4H-ZnS, biaxially strained by +0.8% in the (10-10) plane
functional: LDA
harmonic average of the effective mass of holes over crystal directions: 0.418 mₑ
E_strained − E_unstrained: 1.063 meV/atom
mean in-plane stress σ_∥ (positive = tensile): 1.122 GPa
experiment: unstrained ZnS (phase not stated): hole mass 0.57 m_e (weighted average)

Br1 I7 Pb2 Sn2, sheet, under an in-plane biaxial strain of +2%
functional: PBE
remark: doubtful
CBM depth below vacuum: 4.19 eV

orthorhombic Nb1 Ni1 Si4 [F222], at 2 gigapascals
functional: optB88-vdW
calculated band gap: 0.00 eV

AlB5As6 [P-6m2]
functional: PET-OMAD-S+D3(BJ) (machine-learned potential)
remark: without LO-TO splitting
highest optical phonon frequency at Γ: 746 cm-1

hexagonal Pd1 Si2 [P63/mmc]
functional: TPSS
DOS within ~0.2 eV of E_F: 0.435 states/eV per atom

RhCuAl2 [P4mm]
functional: r2SCAN
mean atomic volume: 13.6 A^3/atom

orthorhombic Co1 Mn1 Ni1 Pd1 [Pmmm]
functional: PET-OMat-S (machine-learned potential)
mean atomic volume: 12.5 A^3/atom

hexagonal Al7 Cu1 [P-6m2]
functional: rSCAN
DOS within ~0.2 eV of E_F: 0.414 states/eV per atom

cubic Nb3 Ta1 [Fm-3m]
functional: revPBE
mean atomic volume: 18.3 A^3/atom

Cl2 Pb1, sheet, uniaxial strain of -0.5% parallel to the shortest primitive vector
functional: HSE06
calculated band gap: 4.05 eV

cubic H3 K1 Mn1 [Pm-3m]
functional: PET-OMat-S (machine-learned potential)
B_0: 34 GPa

CoRh2O4 [Fd-3m], at 4 GPa
functional: PBE
lattice parameter a: 8.497 angstrom
density ρ: 7.119 g/cm^3
average nearest-neighbor distance: 1.989 angstrom
minimum first-shell coordination distance d_min of Co: 1.961 angstrom
d_max from Co to its first coordination shell: 1.961 angstrom
change in cell volume: -2.073 %
experiment: CoRh2O4 (Fd-3m) at ambient pressure: a = 8.495 Å (powder, diffraction)

tetragonal In1 K1 Se2 [I-42d]
functional: MACE-MPA-0 (machine-learned potential)
mean atomic volume: 34.3 A^3/atom
experiment: In1 K1 Se2 (C2/c): volume 31.17 Å³/atom (diffraction)

GeSi3C6 [Cm], -1.2% biaxial strain in the (010) plane
functional: r2SCAN
DOS within ~0.2 eV of E_F: 0.062 states/eV per atom
E_strained − E_unstrained: 4.146 meV/atom
mean in-plane stress σ_∥ (positive = tensile): -6.126 GPa

tetragonal Ca2 O6 Sn1 Zr1 [I4/m]
functional: SevenNet-l3i5 (machine-learned potential)
E_f: -2.69 eV atom⁻¹

orthorhombic Ba1 Bi1 Pd2 Sb1 [Pmm2], biaxially strained by +2.4% in the (001) plane
functional: SevenNet-0 (machine-learned potential)
mean atomic volume: 26.7 A^3/atom

baddeleyite (ZrO2), [001] axis strained uniaxially by -1%
functional: rigid-ion Morse (force field)
mean atomic volume: 11.7 A^3/atom
experiment: unstrained ZrO2 (P21/c): volume 11.74 Å³/atom (diffraction)

tetragonal Cr1 N1 W1 [P4/nmm], in the unit cell of NbCrN
functional: rSCAN
DOS within ~0.2 eV of E_F: 0.459 states/eV per atom

orthorhombic Cu1 In4 [Ccce]
functional: PBE
DOS within ~0.2 eV of E_F: 0.387 states/eV per atom

cubic Al1 In3 N4 [P-43m]
functional: LDA
calculated E_g (direct): 0.566 eV

tetragonal O6 Pb2 Sn1 Ti1 [P4mm]
functional: SCAN
remark: doubtful: it includes the strain energy of another functional's geometry
E_f: -2.10 eV atom⁻¹

monoclinic Ba1 C2 Co1 O6 [C2/m]
functional: r2SCAN
calculated E_g sampled on the k-grid (possibly larger than the full-zone gap, set to 0 when less than 0.1 eV): 1.62 eV

trigonal B8 Fe1 W3 [P3m1]
functional: SevenNet-l3i5 (machine-learned potential)
E_f: -0.31 eV atom⁻¹

cubic PbZrO3 [Pm-3m]
functional: SCAN
conduction-band effective mass: 0.28 mₑ